Computed values

| Crystal | Symmetry | System | Functional | Remark | Ionisation energy I at the semilocal level [eV] | Electron affinity at the semilocal level [eV] | experiment |
|---|---|---|---|---|---|---|---|
| MgHg4Te5 | I-4 | (100) surface | r2SCAN+rVV10 | - | 4.94 | 4.58 | - |
| Na$_2$Mg$_3$F$_8$ | C2/m, #12 | (100) face, atoms: as cut | r2SCAN+rVV10 | - | 6.09 | -1.55 | - |
| Li$_2$Cd$_3$O$_4$ | R$\bar{3}$m, #166 | (0001) face, against: water | r²SCAN | - | 3.87 | 2.76 | - |
| MgBe$_2$Te$_3$ | Cc, #9 | (101) face, atoms: as cut | r2SCAN+rVV10 | - | 5.09 | 2.73 | - |
| ordered Mg$_{0.5}$Zn$_{0.5}$S | Pna2$_1$, #33 | (010) face, atoms: as cut | r2SCAN+rVV10 | - | 5.61 | 2.13 | - |
| Y$_3$Si$_6$N$_{11}$ | P4bm, #100 | (100) face | r²SCAN | - | 5.21 | 1.68 | - |
| Sc$_2$TeSe$_2$ | Fddd, #70 | (013) face | r2SCAN+rVV10 | about 0.3 eV more on a face of like energy | 4.87 | 4.73 | - |
| ZnIn$_2$SnP$_4$ | I$\bar{4}$, #82 | (102) face | r2SCAN+rVV10 | - | 5.36 | 4.26 | - |
| Sr$_3$In$_2$P$_4$ | Pnnm, #58 | (001) face, atoms: as cut | r2SCAN+rVV10 | - | 3.95 | 2.97 | - |
| BeTe | F-43m | (110) surface, atoms: as cut, against: water | r2SCAN+rVV10 | - | 5.05 | 2.76 | - |
| Y$_3$AlO$_6$ | Cmc2$_1$, #36 | (110) face, against: Si | r²SCAN | - | 5.47 | 0.36 | - |
| ilmenite-type CaSnO$_3$ | - | (0001) face | r²SCAN | - | 4.45 | 0.66 | CaSnO3 (Pnma): ionisation energy = 8.305 eV (film, 12 nm, in situ UPS) |
| MgSc$_2$S$_4$ | Fd$\bar{3}$m, #227 | (100) face, atoms: as cut | r2SCAN+rVV10 | - | 4.65 | 2.69 | - |
| Pb$_4$SnTeS$_4$ | R3m, #160 | (10$\bar{1}$10) face, against: TiO2 | r2SCAN+rVV10 | - | 3.96 | 3.68 | - |
| YMoN$_3$ | C2/c, #15 | (010) face, atoms: as cut | r²SCAN | - | 5.57 | 3.21 | - |
| ThTi2O6 | C2/c | (110) surface, atoms: as cut | r²SCAN | - | 7.61 | 3.90 | - |